1. CaZnO2 (space group R-3m, No. 166): GW (G0W0 from PBEsol) theoretical smallest direct gap 4.634 eV
2. SrTl (space group Pm-3m): DFT-r2SCAN length of lattice vector a 4.069 Å; vs lab value: a = 4.032 Å (CsCl type (B2), X-ray diffraction)
3. Cd4Se3Te (space group P3m1): DFT (LDA) (remark: without LO-TO splitting) top zone-centre optical mode 201 cm-1
4. SnSiS2Se2, sheet, -1.2% biaxial strain in its plane: PBEsol+D3(BJ) (remark: doubtful: the gap is so narrow that the bands may be crossed or inverted) theoretical band-gap energy 0.07 eV
5. MgHfS3 (space group P4mm): PET-OMAD-S+D3(BJ) (machine-learned potential) lowest Γ-point phonon frequency excluding acoustic modes (imaginary reported as negative) -38.45 cm-1
6. double perovskite Ca2MnReO6: PBE+U length of lattice vector a 5.471 Å, unit cell dimension b 5.710 Å, c 9.555 Å, angle β between the conventional lattice vectors a and c 124.7 degrees; vs lab value: a = 5.444, b = 5.64 Å (synchrotron X-ray powder diffraction, on the paper's own axes)
7. rock-salt lanthanum monosulfide: DFT (LDA) density of electronic states g(E) within roughly 0.2 eV on either side of the Fermi level 0.537 states/eV per atom, avg. Fermi velocity vF 7.317 10⁵ m/s, G_Hill 44.35 GPa, VRH Young's modulus 115.2 GPa, elastic stiffness constant C11 235.6 GPa, elastic stiffness constant C12 25.70 GPa
8. SnGeSi6 (space group P-42m, No. 111): DFT-r2SCAN lowest Γ-point phonon frequency excluding acoustic modes (imaginary reported as negative) 88.87 cm-1
9. MgZn2O3 (space group P3m1, No. 156), P3m1 chemical order, 17% hetero-pairs: BLYP atomic volume 12.7 A^3/atom
10. MgSn2CdS4 (space group Cmmm, No. 65), under 6 GPa: DFT-PBE atomic volume 20.5 A^3/atom
11. FeCr2BiO8 (space group P-3m1, No. 164): DFT-r2SCAN largest on-site spin moment 3.710 Bohr magnetons
12. NaYBi6 (space group P4/mmm, No. 123), (001) plane strained biaxially by -1%: DFT-PBEsol strain perpendicular to the (001) plane 1.483 %